Calculated properties

Compound  Symmetry  System  Theory  Result  experiment
CdAlSiAs3  P21  -  r2SCAN  shear modulus of elasticity 37 GPa; Young's modulus (Y) 94 GPa  -
(110)-oriented Al2AuPd surface  Fm-3m, no. 225  -  r2SCAN  work function Φ 4.73 eV  -
Ni3P  I-43d, no. 220  spin-unpolarized  r2SCAN  V/N 11.3 Å³/atom  Ni3P (I-4): volume = 10.98 Å³/atom (diffraction)
AgIr2Te4  P-3m1  -  r2SCAN+rVV10  magnetization M 0.00 μB per atom  -